Formula & Space group & Case & Functional & Remark & V/N [Å3/atom] & experiment \\
\hline
VAsCl & P3m1 & +1% biaxial strain in the (0001) plane & PBE+D3(BJ) & - & 17.6 & - \\
hafnium molybdenum sulfide (HfMoS$_4$) & Cm & - & r²SCAN+D3(BJ) & - & 19.5 & - \\
ordered Hf$_{0.5}$Zr$_{0.5}$C & R$\bar{3}$m & - & LDA & - & 12.2 & - \\
Pt & Fm-3m & - & LDA & - & 14.7 & volume = 15.08 Å³/atom (diffraction) \\
AlB$_7$N$_8$ & Imm2 & at 1.5 GPa & GFN1-xTB (tight binding) & - & 9.6 & - \\
WO3 & Pm-3m & - & PBE & - & 14.0 & WO3 (P21/c): volume = 13.24 Å³/atom (diffraction) \\
AlBN$_2$ & R3m & +1% biaxial strain in the (0001) plane & r²SCAN & - & 8.3 & - \\
magnesium tin oxide (MgSn$_5$O$_6$) & Cm & at 20 GPa & r²SCAN+D3(BJ) & - & 13.3 & - \\
RbCuTiN2 & P-4m2 & - & PBEsol & - & 16.4 & - \\
ordered Cs$_{0.5}$K$_{0.5}$Br & P$\bar{3}$m1 & +1.5% biaxial strain in the (0001) plane & PBE & - & 44.6 & - \\
PdCoGeSi & Pmm2 & - & PET-OMat-S (machine-learned potential) & - & 13.7 & - \\
nickel germanide (NiGe) & F$\bar{4}$3m & - & PBE & - & 18.9 & NiGe (Pnma): volume = 13.40 Å³/atom (diffraction) \\
intermetallic PtAuSn$_8$ & C222 & +1.2% biaxial strain in the (010) plane & PBE & - & 26.0 & - \\
intermetallic RhCo$_2$ & C2/m & -2% uniaxial strain along [010] & PET-OMat-S (machine-learned potential) & - & 11.8 & - \\
MnGeO$_3$ & R3c & at 10 GPa & PET-OMat-S (machine-learned potential) & not the ground state & 9.8 & MnGeO3 (Pbca) at ambient pressure: volume = 12.07 Å³/atom (diffraction) \\
proustite (Ag$_3$AsS$_3$) & - & -1.2% biaxial strain in the (0001) plane & PBE & - & 22.7 & unstrained Ag3AsS3 (R3c): volume = 20.98 Å³/atom (diffraction) \\